Calculated properties

| compound | space group | system | method | remark | result | experiment |
|---|---|---|---|---|---|---|
| sodium lead iodide Na2PbI4 | Cmmm | +2.4% (001) biaxial strain | GGA-PBEsol | - | lowest optical phonon at the zone centre (negative if imaginary) 30.57 cm⁻¹; mean electronic relative permittivity 4.257; long-wavelength refractive index (mean over directions) 2.063 | - |
| Cd2BeSSe2 | P3m1 | - | HLE17 | - | mean electron mass 0.21 electron masses | - |
| Cd3In2GaP3Se3 | Cm | +0.8% (010) biaxial strain | PET-OMat-S (machine-learned potential) | - | volume 27 Å³ per atom | - |
| Fe2O5 | C2/m | - | GGA-PBEsol | not the ground state | density of states within about 0.2 eV of the Fermi level 0.834 states/eV per atom; spin polarisation near the Fermi level 37.60 %; shear modulus (Hill average) 56.48 GPa; Young's modulus (Hill average) 138.5 GPa; largest spin moment on one atom 1.293 μB; Poisson's ratio (Hill average) 0.226 | - |
| Ti2TaCu3 intermetallic | Pmmm | - | r²SCAN | doubtful | Drude plasma energy (mean over directions) 5.867 eV | - |
| L11 PdAg | R-3m | - | r²SCAN+rVV10 | - | density of states within about 0.4 eV of the Fermi level 0.463 states/eV per atom | - |
| scandium gold sulfide ScAuS2 | R3m | - | r²SCAN | - | mean electron mass 0.44 electron masses | - |
| MoNi2 | Fd-3m | - | GGA-PBEsol | - | bulk modulus 271 GPa | - |
| ordered Cd0.5Zn0.5Se0.5Te0.5 | Pmm2 | +1% (001) biaxial strain | PET-MAD-S 1.6 (machine-learned potential) | - | volume 29 Å³ per atom | - |
| BaCaPbBi intermetallic | Pmmm | - | r²SCAN | - | lowest optical phonon at the zone centre (negative if imaginary) 38.29 cm⁻¹ | - |
| Li4Hf2ZnIn5 intermetallic | I4/mmm | - | optB86b-vdW | doubtful: it includes the strain energy of another functional's geometry | energy of mixing from Li2HfZn3 and Li2HfIn3 in the P4/mmm structure 3.921 meV/atom | - |
| Ti4BN3 | Pm-3m | - | GGA-PBEsol | without LO-TO splitting | top optical phonon 672 cm⁻¹ | - |
| rutile PbO2 | - | ε_[100] = -1.5%, uniaxial | MACE-MPA-0 (machine-learned potential) | - | lowest optical phonon at the zone centre (negative if imaginary) 64.54 cm⁻¹ | - |
| BaPd2Cu3 | P6/mmm | - | GGA-PBEsol | - | resistivity times mean free path, ρλ (in the basal plane) 14.55 10⁻¹⁶ Ω m²; resistivity times mean free path, ρλ (along c) 17.31 10⁻¹⁶ Ω m²; Poisson's ratio (Hill average) 0.321; longitudinal speed of sound in a polycrystal 4.236 km/s; transverse speed of sound in a polycrystal 2.173 km/s; elastic Debye temperature 281.2 K | - |
| Sc2HfAu intermetallic | P4/mmm | - | GGA-PBEsol | - | volume 20 Å³ per atom | - |
| MgGaScSe2Te2 | C2 | - | r²SCAN | - | lowest optical phonon at the zone centre (negative if imaginary) 52.13 cm⁻¹; mean electronic relative permittivity 6.322; long-wavelength refractive index (mean over directions) 2.514 | - |
| ordered Hg0.5Cd0.5S0.5Se0.5 | Pmm2 | - | r²SCAN | - | bulk modulus 55 GPa | - |
| WMoPt4 | P4/mmm | +2.4% uniaxial strain along [001], other dimensions held | PBEsol+DMFT | - | largest lasting moment of a d shell in the paramagnet 0.118 μB; largest instantaneous moment of a d shell 1.776 μB; mass enhancement of the quasiparticles 1.038 | - |
| C38-type MnAlGe | - | - | GGA-PBEsol | - | volume 14 Å³ per atom | volume 15.15 Å³/atom (diffraction) |
| Ag2CdSiS4 | Pmn21 | -0.8% biaxial strain in the (010) plane | HSE | without LO-TO splitting | top optical phonon 531 cm⁻¹ | - |
| GaAl4N2P3 | I-4m2 | +1.6% (001) biaxial strain | HSE | - | calculated smallest direct gap 0.775 eV; energy relative to the unstrained cell 4.252 meV/atom; mean in-plane stress, positive in tension 2.678 GPa | - |
| sodium lithium zirconium oxide Na2Li2ZrO4 | C2/m | - | GGA-PBEsol | - | shear modulus (Hill average) 43.92 GPa; Young's modulus (Hill average) 109.3 GPa; Poisson's ratio (Hill average) 0.244; longitudinal speed of sound in a polycrystal 6.268 km/s; transverse speed of sound in a polycrystal 3.647 km/s; elastic Debye temperature 525.9 K | - |
| ZrIrCu intermetallic | Cmcm | under 10 GPa pressure | SevenNet-0 (machine-learned potential) | without LO-TO splitting | top optical phonon 228 cm⁻¹ | - |
| AlB4N5 | Imm2 | -1% (001) biaxial strain | GGA-PBEsol | without LO-TO splitting | top optical phonon 1151 cm⁻¹ | - |
| Ba2SrPbPt2O6 | Cm | - | BLYP | - | hole mass (harmonic mean over directions) 1.670 m_e | - |
| SrYNO | P4/mmm | - | TM | - | energy of formation -2.2 eV per atom | - |
| ordered GeSe0.25Te0.75 | Cmmm | - | GGA-PBEsol | - | calculated band gap 0.0 eV | - |
| ordered Al1.5Ga0.5NP | Cmm2 | - | N12 | - | energy of formation -0.5 eV per atom | - |
| ScTi3N4 | Pm-3m | on the lattice of ScHf3N4 | PBEsol+SOC | - | density of states within about 0.2 eV of the Fermi level 0.491 states/eV per atom | - |
| sodium copper selenide NaCu3Se2 | P-3m1 | - | HSE | - | energy of formation -0.5 eV per atom | - |
| CuGaSeTe | Cc | - | GGA-PBEsol | - | lattice constant a 8.169 Å; lattice constant b 8.169 Å; lattice constant c 7.024 Å; density 5.878 g/cm³; mean distance to the nearest neighbour 2.440 Å; β of the conventional cell 125.0 ° | - |
| Zn2CuAs | Fm-3m | - | HSE | - | calculated band gap 0.0 eV | - |